compound & symmetry & case & expt. & theory & remark & result \\
\hline
Mo$_{4}$TiSe$_{8}$Te$_{2}$ & P3m1 & - & - & vdW-DF-C09 & - & density of states N(E) averaged over approximately E$_{F}$ ± 0.4 eV 0.514 states/eV per atom \\
LaY$_{3}$Hf$_{4}$O$_{14}$ (lanthanum yttrium hafnium oxide) & R$\bar{3}$m & - & - & r2SCAN & doubtful & directionally averaged hole effective mass (harmonic mean) 0.845 mₑ \\
Pb2CdBr6 & P-31m & -1.5% uniaxial strain along [11-20] & - & r2SCAN+rVV10 & - & atomic volume 33 Å³ per atom \\
ScCoC2 & P4/nmm & - & - & revTPSS & - & calculated E$_{g}$ 0.0 eV \\
Ga2Se2Te & I41md & +0.75% biaxial strain in the (001) plane & unstrained Ga2Se2Te (I41md): volume = 28.26 Å³/atom (diffraction) & HSE06 & - & atomic volume 30 Å³ per atom \\
NiAs-type IrSb & - & - & - & r2SCAN+SOC & - & ΔE$_{f}$ -0.2 eV per atom \\
fluorite ZrO$_{2}$ & - & - & ZrO2 (phase not stated): formation enthalpy = -1097 kJ/mol (298 K) & HSE06 & - & ΔE$_{f}$ -3.6 eV per atom \\
intermetallic Nb$_{3}$Ru & Pm$\bar{3}$n & - & - & WC & - & density of states N(E) averaged over approximately E$_{F}$ ± 0.2 eV 0.731 states/eV per atom \\